Formula & Space group & System & Functional & Remark & Result & experiment \\
\hline
La$_{3}$B$_{2}$C$_{2}$N$_{2}$ & C2/m, no. 12 & +0.5% biaxial strain in the (100) plane & r²SCAN & - & calculated bandgap energy 0.00 eV & - \\
MgCo$_{4}$In$_{3}$ & P4/mmm, no. 123 & - & rVV10 & - & C33 185.0 GPa; C44 86.37 GPa; ν$_{VRH}$ 0.276; longitudinal wave velocity of the polycrystalline aggregate 5.060 km s⁻¹; polycrystalline transverse sound velocity 2.815 km s⁻¹; Debye temperature Θ$_{D}$ from the average sound velocity 378.4 K & - \\
RbCrVCl6 & P-31c & +1% biaxial strain in the (0001) plane & GGA-PBEsol & - & magnetic moment 0.67 Bohr magnetons per atom & - \\
Pd3Sb4 & C2/m & at 7.5 GPa & optB88-vdW & - & atomic volume 21.0 Å³ per atom & - \\
HfMgTi$_{2}$Bi$_{2}$ & I4mm, no. 107 & - & revTPSS & doubtful: it includes the strain energy of another functional's geometry & ΔH$_{f}$ -0.18 eV atom⁻¹ & - \\
In$_{3}$Ga$_{4}$NAs$_{6}$ & Cm, no. 8 & - & SevenNet-l3i5+D3(BJ) (machine-learned potential) & - & ΔH$_{f}$ -0.19 eV atom⁻¹ & - \\
CuAlTe2 & I-42d & -3% biaxial strain in the (001) plane & PET-OMAD-S (machine-learned potential) & - & energy relative to the unstrained structure 9.750 meV per atom; average in-plane stress (σ$_{xx}$ + σ$_{yy}$)/2 (tensile > 0) -2.072 GPa & - \\
C$_{5}$As$_{4}$ & R3c, no. 161 & - & r2SCAN+D4 & - & ΔH$_{f}$ 1.37 eV atom⁻¹ & - \\
carbon dioxide (CO$_{2}$) & P4$_{2}$/mnm, no. 136 & - & MACE-MPA-0+D3(BJ) (machine-learned potential) & doubtful: it relaxed to a cell whose proportions differ from the given one's by over 8% & C44 2.07 GPa; ν$_{VRH}$ 0.342 & CO2 (Pa-3): Poisson's ratio = 0.26 (80 K) \\
cotunnite-type cadmium fluoride & - & - & DD-r2SCANH & - & calculated bandgap energy 6.99 eV & CdF2 (Fm-3m): band gap = 8.0 eV (approximate value) \\
AgNCO & P2$_{1}$/m, no. 11 & - & r2SCAN+D3(BJ) & - & lattice parameter along the a axis 3.278 Å; lattice constant b 6.144 Å; cell length c 5.594 Å; density 4.422 g/cm^3; average nearest-neighbour interatomic distance 1.425 Å; lattice parameter β (conventional cell) 92.55 ° & a = 5.474, b = 6.378, c = 3.417 Å (neutron powder diffraction, on the paper's own axes), density = 4.09 g/cm³ (cyanate) \\
Pb$_{7}$SnTe$_{8}$ & Fm$\bar{3}$m, no. 225 & - & GGA-PBEsol & - & atomic volume 32.9 Å³ per atom & - \\
Xe & Fm-3m & - & rVV10 & - & calculated bandgap energy 5.73 eV & Xe (solid, Fm-3m): band gap = 9.33 eV \\
ScFe$_{2}$Ga$_{4}$ & I4/mmm, no. 139 & at 4 GPa & GGA-PBEsol & - & lattice parameter along the a axis 6.238 Å; cell length c 4.923 Å; density 7.551 g/cm^3; average nearest-neighbour interatomic distance 2.508 Å; shortest bond length from Fe to its first coordination sphere 2.461 Å; longest Fe bond length in the first coordination shell 2.564 Å & - \\
InSiTe3 & - & sheet, +3% biaxial strain in its plane & TASK & - & valence band maximum below the vacuum level 5.72 eV & - \\
Sr3As2 & Immm & - & optB86b-vdW & - & calculated bandgap energy 0.00 eV & - \\